Calculated properties

Formula & Symmetry & Case & Functional & Remark & Result & experimental value \\
\hline
rhombohedral ordered SnS$_{0.25}$Se$_{0.75}$ & R-3m, No. 166 & -1.2% strain applied along the [1-100] axis & HSE & - & calculated energy band gap 0.0 eV & unstrained SnS0.25Se0.75 (alloy, Pnma): band gap 0.94 eV (300 K) \\
cubic MgYPdRh & F-43m, No. 216 & - & MS2 & - & atomic volume 18 Å³/atom & - \\
CaRh3GaGe & P-6m2 & - & HSE & - & E$_{f}$ -0.9 eV per atom & - \\
Y2Au2Al & Cmmm & - & PET-MAD-S 1.6 (machine-learned potential) & - & lowest optical phonon frequency at Γ (imaginary shown as negative) 71.01 cm-1 & - \\
orthorhombic BeCu$_{2}$Br$_{2}$Cl$_{2}$ & Fmm2, No. 42 & - & GFN1-xTB (tight binding) & - & atomic volume 23 Å³/atom & - \\
monoclinic Fr$_{2}$Li$_{3}$I$_{5}$ & C2/m, No. 12 & - & r²SCAN & - & average distance between each I atom and its closest neighbour 2.753 Å & - \\
ZnAlPO & Pca21 & - & MACE-MPA-0 (machine-learned potential) & - & E$_{f}$ -1.2 eV per atom & - \\
LuGaAl2O6 & R3m & - & GGA-PBEsol & - & atomic volume 11 Å³/atom & - \\
trigonal ordered Rb$_{0.5}$K$_{0.5}$ZnAs & P-3m1, No. 164 & - & HSE & - & calculated minimum direct energy gap 1.169 eV & - \\
Pd3In & Pm-3m & -0.75% biaxial strain in the (111) plane & OFR2 & - & N(E) within ~0.2 eV of E$_{F}$ 0.798 states/eV per atom; average v$_{F}$ 3.594 10⁵ m/s; elastic strain energy 1.600 meV per atom; average in-plane stress (tensile positive) -2.202 GPa & - \\
Mg3HgS4 & Cmmm & - & EV93 & doubtful & orientationally averaged electronic relative permittivity ε$_{r}$,∞ 6.488; mean long-wavelength refractive index 2.547 & - \\
tetragonal LaIrSiC & P4/nmm, No. 129 & - & MACE-MPA-0 (machine-learned potential) & - & E$_{f}$ -0.6 eV per atom & - \\